Q: What does CHGNet 0.3.0+D3(BJ) (machine-learned potential) give for Te$_{2}$Se (P6$_{3}$mc) (at 6 GPa) (remark: without LO-TO splitting)?
A: The highest zone-center phonon is 160 cm-1.

Task: estimate the DFT-r2SCAN result for Ga$_{7}$NAs$_{6}$ (I$\bar{4}$m2).
Answer: calculated band gap 0.54 eV

Task: estimate the SCAN+rVV10 result for As2Te5 (Fdd2).
Answer: calculated band gap 0.57 eV

Task: estimate the DFT-PBEsol result for Al$_{2}$Ca$_{3}$Te$_{6}$ (R3).
Answer: elastic Debye temperature 127.9 K

Task: estimate the PBEsol+SOC result for Au$_{5}$Mn (P$\bar{6}$2m).
Answer: density of states within about 0.2 eV of the Fermi level 0.435 states/eV per atom, largest spin moment on one atom 4.005 μB and largest orbital moment on one atom, in size 0.012 μB

Task: estimate the DFT (LDA) result for SiGe (Amm2) (constrained to the SiSn lattice).
Answer: lowest optical phonon at the zone centre (negative if imaginary) 83.30 cm⁻¹

Q: What does DFT-r2SCAN give for Ca$_{2}$SrBa$_{3}$S$_{6}$ (Cm)?
A: The static dielectric constant is 12.4.

Task: estimate the DFT-r2SCAN result for In$_{2}$CaSe$_{4}$ (I422).
Answer: density 4.962 g/cm³, mean distance to the nearest neighbour 2.699 Å, lattice constant a 7.657 Å, lattice constant c 6.685 Å and mean distance from the In site to its 4 nearest neighbours 2.606 Å

Task: estimate the DFT-r2SCAN result for AlIn$_{2}$Sc$_{2}$N$_{5}$ (R3m) (at 4 GPa).
Answer: volume 11.1 Å³/atom

Q: What does HSEsol give for Sc3Cu2 (I4/mmm) (at 4 GPa)?
A: The density of states within about 0.2 eV of the Fermi level is 0.784 states/eV per atom.

Task: estimate the DFT-r2SCAN result for tantalum phosphide (I4$_{1}$md) (remark: without LO-TO splitting).
Answer: highest zone-center phonon 412 cm-1
As measured, TaP (I41md) has a highest zone-centre phonon of 411 cm⁻¹ (single crystal, Raman at room temperature).

Q: What does WC give for CoPt3Ni4 (P4/mmm)?
A: The density of states within about 0.2 eV of the Fermi level is 1.391 states/eV per atom, the spin polarisation near the Fermi level is -58.57 % and the largest spin moment on one atom is 1.893 μB.

Task: estimate the MACE-MPA-0 (machine-learned potential) result for YPb2SbO6 (C2/m) (+4.5% shear strain between [001] and [010]).
Answer: energy relative to the unstrained cell 5.485 meV/atom and shear stress 2.643 GPa

Q: What does DFT-PBEsol give for In$_{4}$Pt$_{4}$Cd$_{3}$Mg (P$\bar{4}$3m)?
A: The formation energy is -0.40 eV/atom.

Task: estimate the DFT-PBEsol result for Ac$_{2}$NOBr (P3m1).
Answer: static dielectric constant 12.2

Q: What does HISS+SOC give for W$_{5}$Mo$_{4}$ (P$\bar{3}$m1) (+4.5% [1$\bar{1}$00]/[0001] shear strain)?
A: The density of states within about 0.2 eV of the Fermi level is 0.286 states/eV per atom and the shear stress is 8.444 GPa.